First-principles data

With MS2, we obtain for gamma-SrRh2As2 (+2.4% [001] uniaxial strain) a volume of 19.8 Å³/atom.
In experiments on unstrained LiCoO2 (R-3m), the volume is 8.06 Å³/atom (diffraction). With r²SCAN, we obtain for HT-LiCoO2 (+3.6% [1-100] uniaxial strain) a volume of 8.1 Å³/atom.
Calculations on stannite Cu2CdSnS4 in I-42m, no. 121 (+3.6% [100] uniaxial strain) with HSE yield a volume of 21.7 Å³/atom.
With r²SCAN, we obtain for TaW3N4 in Cmm2, no. 35 a volume of 10.3 Å³/atom.
With BLYP, we obtain for Ca3CuAg2 in P4/mmm, no. 123 a volume of 25.4 Å³/atom.
When unstrained TiTe2 (P-3m1) is measured, the volume is 26.76 Å³/atom (diffraction). Calculations on CdI2-type TiTe2 (+0.5% [1-100] uniaxial strain) with rVV10 yield a volume of 28.0 Å³/atom.
With HSE, we obtain for TaSi in Pnma, no. 62 (-1% [001] uniaxial strain) a volume of 15.1 Å³/atom.
Calculations on PbB2HfSe6 in R-3 with LAK yield a volume of 26.2 Å³/atom.